{"formula": "ZrHf2O6", "sg": "Cm", "xc": "r2SCAN+D3(BJ)-ATM", "calculated bandgap energy [eV]": 4.49}
{"formula": "CaAsS3", "sg": "R-3", "xc": "LDA", "average electron effective mass [m_e]": 0.82}
{"formula": "PbGe3O8", "sg": "#65", "xc": "HLE17", "average electron effective mass [m_e]": 0.16}
{"formula": "GeSi8C", "sg": "#160", "case": "fixed SnSi8C cell", "xc": "r2SCAN", "⟨dNN⟩ [Å]": 2.260, "average Ge-site bond length (4 nearest neighbors) [Å]": 2.386}
{"formula": "Al7Ru2", "sg": "#162", "xc": "PBEsol", "elastic stiffness coefficient c44 [GPa]": 66.07, "isotropic Poisson ratio (VRH)": 0.320, "longitudinal wave velocity of the polycrystalline aggregate [km/s]": 6.380, "vt (polycrystal) [km/s]": 3.282, "Debye temperature (elastic) [K]": 446.2}
{"formula": "ordered PtIn0.5Ga0.5", "sg": "#123", "xc": "LDA", "remark": "doubtful: it includes the strain energy of another functional's geometry", "formation energy from the elements [eV/atom]": -0.46}
{"formula": "HgTe", "sg": "#59", "xc": "PET-OMat-S (machine-learned potential)", "mean atomic volume [Å³ per atom]": 40.2, "experiment": "HgTe (F-43m): volume 33.70 Å³/atom (diffraction)"}
{"formula": "MoW2GeC4", "sg": "#156", "xc": "PET-OMat-S (machine-learned potential)", "mean atomic volume [Å³ per atom]": 12.8}
{"formula": "ω-Nb", "sg": "P6/mmm", "xc": "r2SCAN+SOC", "mean density of states in a window of roughly ±0.2 eV centred on EF [states/eV per atom]": 0.944, "average electron speed at the Fermi level [10⁵ m/s]": 4.680}
{"formula": "Y4ZnSi3", "sg": "P4/mmm", "xc": "PBEsol", "mean atomic volume [Å³ per atom]": 21.0}
{"formula": "Ca2Ag3Au", "sg": "R-3m", "case": "on the lattice of Ca2Pd3Au", "xc": "v2-sregTM", "mean density of states in a window of roughly ±0.2 eV centred on EF [states/eV per atom]": 0.603}
{"formula": "NiPtAl2", "sg": "P4/mmm", "case": "-1.6% uniaxial strain along [001]", "xc": "rVV10", "lowest optical phonon frequency at Γ (imaginary shown as negative) [cm-1]": 101.8}